Calculated properties

Compound & Symmetry & System & Theory & Remark & Result & measured \\
\hline
LuOs2Si2 & I4/mmm & (100) surface, 8.2 Å film & r2SCAN+rVV10 & - & mean density of states in a window of roughly ±0.2 eV centred on EF 0.802 states/eV per atom & - \\
In2Ga6Se5S3 & P3m1 & neutral point defect In_S (site 2 of 3), 48-atom cell & PBE+D3(BJ) & - & average nearest-neighbor outward relaxation at the defect site 0.255 Å; displacement d_max of the most displaced host atom 0.303 Å & - \\
BaCuNiAs2(100) surface & I-4m2 & 8.4 Å film & PBE & - & nearest-neighbor distance averaged over all atoms 2.547 Å; extent of the slab's atomic coordinates along the surface normal 6.838 Å; minimum distance between any two atoms 2.307 Å & - \\
HfZrSe4 & P-3m1 & neutral point defect V_Se (next to 3 Hf), 24-atom cell & PBE & doubtful: the moment doesn't fit the electron count, so bands are partly filled on this k-mesh & net magnetic moment of the simulation cell (spin only) 1.168 μ_B; largest on-site spin moment 0.395 μ_B & - \\
NiAs-type TiS(10-10) surface & - & 11.3 Å film & PBE & - & specific surface energy 1.03 J m-2 & - \\
TiVO4(100) surface & P-42_1m & 6.8 Å film & WC & doubtful & mean density of states in a window of roughly ±0.2 eV centred on EF 0.282 states/eV per atom; spin polarization near the Fermi level 76.06 % & - \\
Ga2AlNP2(100) surface & Imm2 & 3.6 Å film & PET-MAD-S 1.6 (machine-learned potential) & - & specific surface energy 0.72 J m-2 & - \\
Zr4PtZn(100) surface & C2/m & 16.3 Å film & PBEsol & - & work function Φ 4.15 eV & - \\
RuSeTe(100) surface & Pmn2_1 & 9.9 Å film & RPBE & - & electron affinity (EA) 4.54 eV & - \\
Sn2PbGeSi8 & Cm & - & GFN1-xTB (tight binding) & - & shear modulus (VRH average) 27.76 GPa; Hill-averaged Young's modulus 73.48 GPa; maximum zone-centre vibrational frequency of the computational cell 459.3 1/cm & - \\
In6AlGaN8 & Cm & - & PBE & - & average electron effective mass 0.13 m_e & - \\
FeTeS & Pmn21 & (100) surface, 3.6 Å film & PBEsol & doubtful & nearest-neighbor distance averaged over all atoms 2.219 Å; extent of the slab's atomic coordinates along the surface normal 2.544 Å; minimum distance between any two atoms 2.111 Å & - \\
W2MoSi6 & C2/m & - & MACE-MPA-0 (machine-learned potential) & without LO-TO splitting & highest optical phonon frequency at Γ 397 1/cm & - \\
Janus SnSSe & P3m1 & sheet, 5 layers & PBE0@PBE & - & calculated lowest direct band-gap energy E_dir 1.991 eV & - \\
Mg2SnSiN4 & I-4 & - & PBE & - & unit-cell parameter a 4.739 Å; unit cell dimension c 8.887 Å & - \\
Al8Te4SeS3 & - & neutral point defect Se_Te (site 1 of 2) in a sheet, 32-atom cell & LDA & doubtful & VBM depth below vacuum 5.48 eV & - \\
TiSnS4 & P-3m1 & point defect As_S (next to 3 Ti), under -1.2% of biaxial strain in the (0001) plane, 1 in 16 & PBE+D3(BJ) & - & substitution energy E_sub 2.09 eV & - \\
CoPtGeSi(100) surface & Pmn2_1 & 8.7 Å film & r2SCAN & - & nearest-neighbor distance averaged over all atoms 2.313 Å; extent of the slab's atomic coordinates along the surface normal 7.108 Å; minimum distance between any two atoms 2.220 Å & - \\
MgZnO2 & P-4m2 & neutral point defect Zn_Mg, 32-atom cell, from the pure elements & SevenNet-l3i5 (machine-learned potential) & - & formation enthalpy 2.33 eV & - \\
B35 FeGe(10-10) surface & - & 15.6 Å film & r2SCAN & doubtful: it includes the strain energy of another functional's geometry & specific surface energy 1.27 J m-2 & - \\
GaAlAs2 & P1 & neutral point defect V_Al (site 2 of 3), 24-atom cell & HSE06 & doubtful: the moment doesn't fit the electron count, so bands are partly filled on this k-mesh & calculated largest Eg near the Fermi energy 0.800 eV; calculated energy separation between the highest filled and lowest empty states 0.000 eV; net magnetic moment of the simulation cell (spin only) 0.500 μ_B; largest on-site spin moment 0.157 μ_B & - \\
TaNb5As6 & P-6m2 & neutral point defect V_Nb (site 2 of 3), 36-atom cell & LAK & - & mean density of states in a window of roughly ±0.4 eV centred on EF 0.471 states/eV per atom & - \\
RuRh & C2/m & - & r2SCAN & - & unit-cell parameter a 9.766 Å; b-axis length 2.702 Å; unit cell dimension c 4.697 Å; crystal density 12.40 g/cc; nearest-neighbor distance averaged over all atoms 2.644 Å; angle between the a and c axes of the conventional cell 118.2 degrees & - \\
Ge5Si(100) surface & I-4m2 & 4.0 Å film, hydrogen-capped & PBE0@PBE & - & electron affinity (EA) 2.44 eV & - \\
SnGe3Si2N8 & Pm & neutral point defect Si_i, 28-atom cell, from the pure elements & PBE & doubtful: it includes the strain energy of another functional's geometry & formation enthalpy 2.66 eV & - \\
NaYS2 & R-3m & point defect Bi_Y, 1 in 7 & HSE06@PBE & - & calculated largest Eg near the Fermi energy 3.416 eV; calculated energy separation between the highest filled and lowest empty states 3.416 eV & NaYS2 (R-3m): band gap 4.01 eV (doped, band edge in photoluminescence excitation) \\
W3MoS4Te4 & P3m1 & neutral point defect Mo_i, 36-atom cell, from the pure elements & rev-vdW-DF2 & - & formation enthalpy 2.37 eV & - \\
LiPdAl2 & Fm-3m & point defect Ni_Pd, 25% Ni & optB88-vdW & doubtful & mean density of states in a window of roughly ±0.4 eV centred on EF 0.220 states/eV per atom & - \\
NbZr2TiSi4 & Pm & - & LDA & - & mean density of states in a window of roughly ±0.4 eV centred on EF 0.441 states/eV per atom & - \\
BiSbTe3 & R3m & atomically thin sheet, 3 layers & LDA & doubtful & electron affinity (EA) 4.73 eV & - \\
B4AlSb5 & Imm2 & - & PET-OMAD-S (machine-learned potential) & - & atomic volume 19.7 Å³ per atom & - \\
Al2CS & R3m & point defect P_S, 25% P & PBEsol & - & mean density of states in a window of roughly ±0.4 eV centred on EF 0.197 states/eV per atom & - \\